Computed values

PET-OMat-S (machine-learned potential) gives W4RuRhAl6 (P-3m1) an average volume per atom of 15 Å3/atom.

DFT (PBEsol) predicts that NiAs-type MgTe (P6$_3$/mmc) (-0.5% [1-100] uniaxial strain) has an average volume per atom of 26 Å3/atom. In the lab, unstrained MgTe (P63mc) shows a volume of 32.42 Å³/atom (diffraction).

r2SCAN+D3(BJ) gives MoW3Se7Te (P3m1) an average volume per atom of 21 Å3/atom.

hybrid DFT (HSE06) gives Ga$_2$Al$_2$NP$_3$ (P3m1) an average volume per atom of 18 Å3/atom.

GAM predicts that Cu2MgSnS2Se2 (C2) has an average volume per atom of 24 Å3/atom.

HSE12s predicts that Hf$_2$Ti$_4$NiSb (Pm) (biaxially strained by +0.8% in the (100) plane) has an average volume per atom of 18 Å3/atom.

DFT (r2SCAN) predicts that SrZnF4 (I41/a) (+1% biaxial strain in the (100) plane) has an average volume per atom of 15 Å3/atom. When unstrained SrZnF4 (I41/a) is measured, the volume is 14.42 Å³/atom (diffraction).

DFT (r2SCAN) predicts that ZnCuMo$_2$O$_8$ (P-1) has an average volume per atom of 12 Å3/atom.

DFT (r2SCAN) gives GeSiC (I-4m2) (biaxially strained by +3% in the (001) plane) an average volume per atom of 15 Å3/atom.

r2SCAN+rVV10 predicts that W4Ni3 (P6/mmm) has an average volume per atom of 13 Å3/atom.

DFT (r2SCAN) predicts that Pb2Sn2HgS5 (Cm) (+1.5% biaxial strain in the (001) plane) has an average volume per atom of 26 Å3/atom.

PET-OMat-S+D3(BJ) (machine-learned potential) gives FeTeCl$_7$ (P1) (under 4 GPa) an average volume per atom of 23 Å3/atom. As measured, FeTeCl7 (P1) at ambient pressure has a volume of 29.35 Å³/atom (diffraction).

hybrid DFT (HSE06) predicts that Sr$_3$Lu$_2$O$_5$Te (P4/mmm) has an average volume per atom of 19 Å3/atom.

DFT (r2SCAN) predicts that SrCu$_2$O$_2$ (I4$_1$/amd) (biaxially strained by +3% in the (100) plane) has an average volume per atom of 15 Å3/atom.

r2SCAN-L predicts that Y6ScAlN8 (P2/m) has an average volume per atom of 13 Å3/atom.

DFT (LDA) predicts that BaMgS$_2$ (Pmmn) has an average volume per atom of 24 Å3/atom.